At the r2SCAN+rVV10 level, CsBiHf2S6 (No. 12) shows a computed band gap of 1.53 eV. At the r2SCAN0 level, AcSc7In8F48 (No. 148) shows a formation energy of -3.65 eV per atom. At the r²SCAN level, Hf4N5 (No. 87) shows a formation energy of -1.85 eV per atom. According to HSE06, MnV2Se3 (No. 193) has a computed least direct gap of 2.89 eV and a computed band gap with spin-orbit coupling of 2.81 eV. At the r²SCAN level, a single phosphorus impurity atom in Cs3Ge8Si15 (No. 223) shows a heat of solution of P of 0.24 eV, a heat of solution of P at saturation of 1.10 eV, a change of volume by one atom of P of 6.3 Å³ and an excess of the heat at saturation over that from the element of 0.86 eV. At the r2SCAN+rVV10 level, a (100)-oriented Ba2CuO3 surface (No. 71) shows a surface energy of 0.61 J/m². According to the study of a defect in DD-RSH-CAM (with r2SCAN's lattice and size correction), H in an interstitial position in antiperovskite Na3OI has an interstitial hydrogen's donor level below the conduction-band bottom, by DD-RSH-CAM of 0.57 eV, a defect's acceptor level by DD-RSH-CAM, above the valence-band top of 4.67 eV, a defect's deepest level by DD-RSH-CAM, from the nearer band edge of 0.57 eV and a formation energy of interstitial H⁺ at the valence-band top, from H2 gas, by DD-RSH-CAM of -3.32 eV. According to r2SCAN+rVV10, HgW7F48 (No. 6) has a volume of 13.5 Å³ per atom. According to r²SCAN, Sr2Hf2Ta4N9 (No. 12) has a magnetic moment of 0.00 μB per atom. According to r²SCAN, Ti2Au2C (No. 166) has a formation energy of -0.65 eV per atom. According to HSE06, Fe2GeO4 (No. 227) has a formation energy of -1.68 eV per atom. According to r²SCAN, Gd9BiO15 (No. 2) has a shear modulus of 24 GPa and a Young's modulus of 65 GPa. According to r2SCAN+rVV10, In31Bi29O (Cm) has a density of 8.69 g/cm³, an energy above competing phases of 36 meV/atom, a cohesive energy of 2.66 eV/atom and a states at Fermi level of 0.24 per eV per atom. According to r2SCAN+rVV10, CsAu (No. 65) has a magnetic moment of 0.00 μB per atom. According to r²SCAN, Ni13Al2Te5 (No. 87) has a shear modulus of 24 GPa and a Young's modulus of 57 GPa. At the r²SCAN level, ScPt3 (P63/mmc) shows a shear modulus of 93 GPa and a Young's modulus of 245 GPa. At the r²SCAN level, a neutral vacant Fe site in FePtSi (No. 62) shows a change of the net moment by a vacancy of 2.45 μB. According to r²SCAN, monoclinic LaTaO4 (remark: without LO-TO splitting) has a highest zone-center phonon of 866 cm⁻¹. Measurements on it find a highest zone-centre phonon of 832 cm⁻¹ (polycrystal, 97.5% dense, infrared reflectivity fit). At the HSE06 level, Ba4Ti3O10 (Cmce) shows a magnetic moment of 0.00 μB per atom. At the r²SCAN level, a (001)-oriented LaNi2Ga surface (No. 51) (non-spin-polarized) shows a work function of 3.07 eV. According to HSE06, Ir2Si3S3 (No. 148) has a computed least direct gap of 2.13 eV. At the DD-r2SCANH with spin-orbit coupling level, BaHgS2 (No. 205) shows a computed band gap of 4.34 eV. At the HSE06 level, CuRh2O3(OH) (No. 11) shows a computed least direct gap of 2.70 eV. According to r2SCAN+rVV10, a (001)-oriented Bi23MoAs7Te24Se surface (No. 8) has a surface energy of 0.33 J/m².